Calculated properties

We ran Boltzmann equation in r2SCAN on AuCs8In8Tl3 (space group R-3c, no. 167) (temperature: 300) and found that its average lattice thermal conductivity at room temperature (r2SCAN) is 0.18 W/(m·K), its lowest principal lattice thermal conductivity at room temperature from the phonon Boltzmann equation with r2SCAN force constants is 0.17 W/(m·K), its lattice thermal conductivity anisotropy ratio κ_max/κ_min at room temperature (BTE, r2SCAN) is 1.06, its mean phonon Γ/ω at room temperature (r2SCAN BTE) is 7.74 % and its off-diagonal fraction κOD/κL at room temperature (BTE, r2SCAN) is 38.07 %. We ran Boltzmann equation in r2SCAN on BCu2DyS4 (space group P3121, no. 152) (temperature: 300) and found that its average lattice thermal conductivity at room temperature (r2SCAN) is 0.72 W/(m·K), its lowest principal lattice thermal conductivity at room temperature from the phonon Boltzmann equation with r2SCAN force constants is 0.71 W/(m·K), its lattice thermal conductivity anisotropy ratio κ_max/κ_min at room temperature (BTE, r2SCAN) is 1.04, its r2SCAN average phonon linewidth-to-frequency ratio at room temperature is 5.9 % and its off-diagonal fraction κOD/κL at room temperature (BTE, r2SCAN) is 40.43 %. When Ba2Sn (space group Fm-3m) (temperature: 300) is calculated with Boltzmann equation in r2SCAN, the average lattice thermal conductivity at room temperature (r2SCAN) is 2.28 W/(m·K), the lowest principal lattice thermal conductivity at room temperature from the phonon Boltzmann equation with r2SCAN force constants is 2.28 W/(m·K), the lattice thermal conductivity anisotropy ratio κ_max/κ_min at room temperature (BTE, r2SCAN) is 1.00, the mean phonon Γ/ω at room temperature (r2SCAN BTE) is 3.39 % and the off-diagonal fraction κOD/κL at room temperature (BTE, r2SCAN) is 3.24 %. We ran Boltzmann equation in r2SCAN on BeSe4Zn3 (space group P-43m, no. 215) (temperature: 300) and found that its average lattice thermal conductivity at room temperature (r2SCAN) is 15.8 W/(m·K), its lowest principal lattice thermal conductivity at room temperature from the phonon Boltzmann equation with r2SCAN force constants is 15.83 W/(m·K), its lattice thermal conductivity anisotropy ratio κ_max/κ_min at room temperature (BTE, r2SCAN) is 1.00, its mean phonon Γ/ω at room temperature (r2SCAN BTE) is 0.65 % and its off-diagonal fraction κOD/κL at room temperature (BTE, r2SCAN) is 0.97 %. We ran Boltzmann equation in r2SCAN on ordered K0.5Na1.5CaSiS4 (space group P2, no. 3) (temperature: 300) and found that its average lattice thermal conductivity at room temperature (r2SCAN) is 0.79 W/(m·K), its lowest principal lattice thermal conductivity at room temperature from the phonon Boltzmann equation with r2SCAN force constants is 0.48 W/(m·K), its lattice thermal conductivity anisotropy ratio κ_max/κ_min at room temperature (BTE, r2SCAN) is 2.13, its mean phonon Γ/ω at room temperature (r2SCAN BTE) is 7.11 % and its off-diagonal fraction κOD/κL at room temperature (BTE, r2SCAN) is 42.61 %. When InGaTeO6 (space group P312) (temperature: 300) is calculated with Boltzmann equation in r2SCAN, the average lattice thermal conductivity at room temperature (r2SCAN) is 15.0 W/(m·K), the lowest principal lattice thermal conductivity at room temperature from the phonon Boltzmann equation with r2SCAN force constants is 13.81 W/(m·K), the lattice thermal conductivity anisotropy ratio κ_max/κ_min at room temperature (BTE, r2SCAN) is 1.13, the mean phonon Γ/ω at room temperature (r2SCAN BTE) is 1.13 % and the off-diagonal fraction κOD/κL at room temperature (BTE, r2SCAN) is 1.39 %. When Be4O7Se (space group F-43m, no. 216) (temperature: 300) is calculated with Boltzmann equation in r2SCAN, the average lattice thermal conductivity at room temperature (r2SCAN) is 50.4 W/(m·K), the lowest principal lattice thermal conductivity at room temperature from the phonon Boltzmann equation with r2SCAN force constants is 50.37 W/(m·K), the lattice thermal conductivity anisotropy ratio κ_max/κ_min at room temperature (BTE, r2SCAN) is 1.00, the mean phonon Γ/ω at room temperature (r2SCAN BTE) is 0.52 % and the off-diagonal fraction κOD/κL at room temperature (BTE, r2SCAN) is 2.39 %. We ran Boltzmann equation in r2SCAN on AlAsGe2Si2 (space group P3m1, no. 156) (temperature: 300) and found that its average lattice thermal conductivity at room temperature (r2SCAN) is 93.3 W/(m·K), its lowest principal lattice thermal conductivity at room temperature from the phonon Boltzmann equation with r2SCAN force constants is 85.10 W/(m·K), its lattice thermal conductivity anisotropy ratio κ_max/κ_min at room temperature (BTE, r2SCAN) is 1.14, its mean phonon Γ/ω at room temperature (r2SCAN BTE) is 0.19 % and its off-diagonal fraction κOD/κL at room temperature (BTE, r2SCAN) is 0.18 %. We ran Boltzmann equation in r2SCAN on IrPtP4 (space group P21/c) (temperature: 300) and found that its average lattice thermal conductivity at room temperature (r2SCAN) is 43.6 W/(m·K), its lowest principal lattice thermal conductivity at room temperature from the phonon Boltzmann equation with r2SCAN force constants is 36.88 W/(m·K), its lattice thermal conductivity anisotropy ratio κ_max/κ_min at room temperature (BTE, r2SCAN) is 1.35, its mean phonon Γ/ω at room temperature (r2SCAN BTE) is 0.25 % and its off-diagonal fraction κOD/κL at room temperature (BTE, r2SCAN) is 0.25 %. We ran Boltzmann equation in r2SCAN on perovskite KO3Ta (temperature: 300) and found that its average lattice thermal conductivity at room temperature (r2SCAN) is 9.6 W/(m·K), its lowest principal lattice thermal conductivity at room temperature from the phonon Boltzmann equation with r2SCAN force constants is 9.56 W/(m·K), its lattice thermal conductivity anisotropy ratio κ_max/κ_min at room temperature (BTE, r2SCAN) is 1.00, its mean phonon Γ/ω at room temperature (r2SCAN BTE) is 2.52 % and its off-diagonal fraction κOD/κL at room temperature (BTE, r2SCAN) is 6.63 %. In experiments on it, the thermal conductivity is 13.1 W/(m K) (300 K). We ran Boltzmann equation in r2SCAN on CuAu-ordered GaAlN2 (space group P-4m2) (temperature: 300) and found that its average lattice thermal conductivity at room temperature (r2SCAN) is 145.1 W/(m·K), its lowest principal lattice thermal conductivity at room temperature from the phonon Boltzmann equation with r2SCAN force constants is 118.58 W/(m·K), its lattice thermal conductivity anisotropy ratio κ_max/κ_min at room temperature (BTE, r2SCAN) is 1.34, its mean phonon Γ/ω at room temperature (r2SCAN BTE) is 0.33 % and its off-diagonal fraction κOD/κL at room temperature (BTE, r2SCAN) is 0.04 %. We ran Boltzmann equation in r2SCAN on WMoN4 (space group P-6m2) (temperature: 300) and found that its average lattice thermal conductivity at room temperature (r2SCAN) is 131.1 W/(m·K), its lowest principal lattice thermal conductivity at room temperature from the phonon Boltzmann equation with r2SCAN force constants is 96.63 W/(m·K), its lattice thermal conductivity anisotropy ratio κ_max/κ_min at room temperature (BTE, r2SCAN) is 1.53, its mean phonon Γ/ω at room temperature (r2SCAN BTE) is 0.22 % and its off-diagonal fraction κOD/κL at room temperature (BTE, r2SCAN) is 0.02 %.